First-principles data

Experimentally, YVO4 (I41/amd) at ambient pressure has a volume of 13.28 Å³/atom (diffraction).
Q: What does rev-vdW-DF2 give for zircon-type YVO4 (under an applied pressure of 1.5 GPa)?
A: The volume is 13 Å³/atom.

Task: estimate the PET-OMat-S (machine-learned potential) result for ordered TlCu3Se0.5S1.5 (Cm, no. 8).
Answer: volume 19 Å³/atom

Task: estimate the MS-B86bl result for ZrSc2Al9 (P-3m1, no. 164).
Answer: volume 17 Å³/atom

Q: What does GGA-PBEsol give for ordered MgScMo0.5W0.5O4 (C2/m, no. 12) (remark: not the ground state; doubtful: the cells may be in different spin or electronic states, so their differences needn't come from the stated change)?
A: The volume is 11 Å³/atom.

Q: What does MACE-MPA-0 (machine-learned potential) give for Sn3PbGe4Si4 (P1, no. 1)?
A: The volume is 26 Å³/atom.

Task: estimate the SOGGA result for ScSbSe (P4/nmm, no. 129).
Answer: volume 23 Å³/atom

Task: estimate the HSE12s result for InGa5Sb6 (P3m1, no. 156).
Answer: volume 30 Å³/atom

Task: estimate the HSE result for TaPSe (Immm).
Answer: volume 17 Å³/atom

Q: What does SevenNet-0 (machine-learned potential) give for NaRhF6 (R-3, no. 148) (remark: doubtful: it relaxed to a cell whose proportions differ from the given one's by over 8%)?
A: The volume is 16 Å³/atom.

Experimentally, unstrained Si2N2O (Cmc21) has a volume of 11.76 Å³/atom (diffraction).
Q: What does PET-OMat-S (machine-learned potential) give for sinoite (Si2N2O) (uniaxial strain ε = -0.5% along [001])?
A: The volume is 12 Å³/atom.

Q: What does PET-MAD-S 1.6 (machine-learned potential) give for LuRuIn5 (P4/mmm, no. 123)?
A: The volume is 22 Å³/atom.

Q: What does vdW-DF-cx give for Ga5N3O3 (Pmm2, no. 25)?
A: The volume is 13 Å³/atom.

Task: estimate the SevenNet-l3i5+D3(BJ) (machine-learned potential) result for KSnFI2 (P21/m, no. 11) ((001) biaxial strain, ε = -3%).
Answer: volume 31 Å³/atom

In experiments on CrS (P63/mmc), the volume is 14.81 Å³/atom (diffraction).
Task: estimate the MACE-MPA-0 (machine-learned potential) result for CrS (P63/mmc, no. 194) (remark: not the ground state).
Answer: volume 14 Å³/atom

In the lab, Cu3PSe4 (Pmn21) shows a volume of 20.45 Å³/atom (diffraction).
Q: What does HSE give for Cu3PSe4 (P-43m)?
A: The volume is 21 Å³/atom.

Task: estimate the vdW-DF-C09 result for WIn2AsO8 (Cmmm).
Answer: volume 12 Å³/atom

Task: estimate the GGA-PBEsol result for In2AlBN4 (I-4) (+2% uniaxial strain along [110]).
Answer: volume 11 Å³/atom

Experiment gives NaNbS2 (P63/mmc) a volume of 17.81 Å³/atom (diffraction).
Q: What does DFT-LDA give for NaNbS2 (P63/mmc, no. 194)?
A: The volume is 17 Å³/atom.

Task: estimate the r²SCAN result for K2LaBiSe4 (P2/m).
Answer: volume 32 Å³/atom

Q: What does GGA-PBEsol give for K2InBr5 (C2)?
A: The volume is 39 Å³/atom.

Q: What does GGA-PBEsol give for TiHfTaGe6 (P2, no. 3)?
A: The volume is 16 Å³/atom.

Task: estimate the DFT-LDA result for MgInBr2Cl (P4/mmm, no. 123).
Answer: volume 26 Å³/atom

Task: estimate the HSE result for TiGa (Amm2, no. 38).
Answer: volume 16 Å³/atom

Task: estimate the GGA-PBEsol result for Ca2Au (Cmce, no. 64).
Answer: volume 33 Å³/atom